First-principles data

crystal & symmetry & system & method & remark & net magnetic moment μ [μ_B/atom] & measured \\
\hline
tetragonal WV₂MoO₁₀ (tungsten vanadium molybdenum oxide) & P-4, tetragonal & +2% uniaxial deformation along [100], cell otherwise fixed & HSE06 & - & 0.14 & - \\
tetragonal GaCu₄AsO₈ & I-4m2, tetragonal & - & HSEsol & - & 0.29 & - \\
rhombohedral ScBi₂FeO₆ (scandium bismuth iron oxide) & R3, rhombohedral & (0001) plane strained biaxially by +1.5% & LDA+U & not the ground state & 0.50 & - \\
InCrO3 & Pna21 & - & PW91 & - & 0.60 & - \\
Sr3Ti2RuO9 & P4/mmm & - & LDA & - & 0.00 & - \\
tetragonal Mn₂YGe₂C & P4/mmm, tetragonal & FM spin arrangement & RPBE & - & 0.23 & - \\
monoclinic W₃Mo₂CrN₆ (tungsten molybdenum chromium nitride) & C2/m, monoclinic & (001) plane strained biaxially by +2.4% & r2SCAN+rVV10 & - & 0.21 & - \\
tetragonal La₂CoTiO₆ (lanthanum cobalt titanium oxide) & P4/mmm, tetragonal & - & AM05 & doubtful & 0.05 & - \\
cubic CuOsCa₂O₆ (copper osmium calcium oxide) & Fm-3m, cubic & - & rVV10 & - & 0.27 & - \\
tetragonal Mn-Fe-Pd-Ni compound MnFePd₃Ni₃ & P-4m2, tetragonal & - & LDA & - & 1.17 & - \\
VWSe4 & P-6m2 & - & rev-vdW-DF2 & - & 0.14 & - \\
Cu2FeSnS4 & I-42m & +1.5% uniaxial strain along [110] & PBE & - & 0.49 & - \\
tetragonal MnZn₂S₃ (manganese zinc sulfide) & I-4m2, tetragonal & - & PBEsol & - & 0.00 & - \\
Fe5Ni & P-6m2 & on the lattice of Ru5Ni & PBE & - & 2.40 & - \\
cuprokalininite (Cr₂CuS₄) & - & - & PBEsol & - & 0.72 & saturation moment per atom = 0.6571 μB (polycrystal, 4.2 K, pendulum magnetometer) \\
cubic Mg₄OsN₄ (magnesium osmium nitride) & P-43m, cubic & - & PBEsol & doubtful & 0.20 & - \\
trigonal Co-Pt-Cu compound Co₅Pt₂Cu & P3m1, trigonal & (0001) plane strained biaxially by +0.5% & PBE & - & 1.12 & - \\
CsCl-type MnNi & - & - & r2SCAN & - & 2.38 & - \\
monoclinic Ca₄Fe₃C₅ (calcium iron carbide) & C2/m, monoclinic & - & PBE & - & 0.36 & - \\
orthorhombic CsCoTlF₆ (cesium cobalt thallium fluoride) & Imma, orthorhombic & - & r2SCAN & - & 0.00 & - \\
triclinic Li₂NiW₂O₈ (lithium nickel tungsten oxide) & P-1, triclinic & (010) plane strained biaxially by -1.5%, remaining dimensions unchanged & PBE & - & 0.15 & - \\
orthorhombic Ni₃MnGe₂O₈ & Pmc2₁, orthorhombic & - & PBE+U & - & 0.00 & - \\
hexagonal Ni₂Ge (nickel germanide) & P6₃/mmc, hexagonal & using the Ni₂In cell parameters & rev-vdW-DF2 & - & 0.00 & - \\
orthorhombic Pd-Ni compound PdNi₂ & Immm, orthorhombic & -0.75% [001] uniaxial strain & AM05 & - & 0.58 & - \\